Calculations on the (001) face of barium carbonate (Pnma) (8.9 Å film) with DFT-LDA yield a ⟨d_NN⟩ of 1.557 Å, a film thickness measured between the outermost atomic centers of 7.253 Å and a shortest nearest-neighbor distance of 1.277 Å.
Calculations on tetragonal sodium tantalate with DFT-LDA yield a ΔH_f of -3.06 eV per atom. Measurements on NaTaO3 (orthorhombic perovskite, Pnma) find a formation enthalpy of -1378 kJ/mol (powder, 298 K, oxide melt solution calorimetry with thermochemical cycle).